## Ti2ZrN3 [I4/mmm]
revTPSS results
volume: 10.5 Å^3/atom

## monoclinic As7 Ga5 In2 [Cm], 48% unlike-species pairs, Cm ordering
GGA-PBE results
volume: 25.5 Å^3/atom

## trigonal ordered Ge0.625Si0.375 [P3m1]
PET-OMAD-S (machine-learned potential) results
volume: 21.6 Å^3/atom

## Mg2Cd2SeTe3 [R3m]
SCAN results
volume: 32.4 Å^3/atom

## orthorhombic Cd1 Se2 Sn1 Te2 Zn2 [Cmm2]
SevenNet-0+D3(BJ) (machine-learned potential) results
remark: doubtful: it relaxed to a cell whose proportions differ from the given one's by over 8%
volume: 29.4 Å^3/atom

## monoclinic Cu1 La1 S2 [P2_1/c], uniaxially strained by +1% along [010]
GGA-PBEsol results
volume: 20.0 Å^3/atom
experiment: unstrained Cu1 La1 S2 (P21/c): volume = 20.70 Å³/atom (diffraction)

## monoclinic C4 Ta2 Ti1 V1 [C2/m], uniaxially strained by -2.4% along [010]
GGA-PBEsol results
volume: 10.1 Å^3/atom

## InB3N3As [Pmm2], at 1 GPa
LDA results
volume: 16.4 Å^3/atom

## zinc-blende SnC
GGA-PBEsol results
volume: 15.9 Å^3/atom

## cubic Br6 Cs2 Se1 [Fm-3m], -0.5% biaxial strain parallel to (001)
PET-OMat-S (machine-learned potential) results
volume: 38.4 Å^3/atom

## delta-Pd2Al3
GGA-PBEsol results
volume: 15.8 Å^3/atom

## orthorhombic Ba1 Co1 O1 Se1 [Cmcm]
GGA-PBEsol results
volume: 19.7 Å^3/atom

## orthorhombic O5 V2 [Cmmm]
PET-MAD-S 1.6 (machine-learned potential) results
volume: 11.3 Å^3/atom
experiment: O5 V2 (Pmmn): volume = 12.80 Å³/atom (292 K, diffraction)

## cubic ordered Cd0.75Zn0.25S [P-43m], +1% biaxial strain parallel to (001)
r²SCAN results
volume: 23.9 Å^3/atom

## orthorhombic ordered NiGe0.5Si0.5 [Pmn2_1], uniaxially strained by -1% along [100]
PET-OMAD-S (machine-learned potential) results
volume: 12.4 Å^3/atom

## orthorhombic Ge2 O8 Sn1 Ti1 [Cmmm]
GGA-PBEsol results
volume: 10.4 Å^3/atom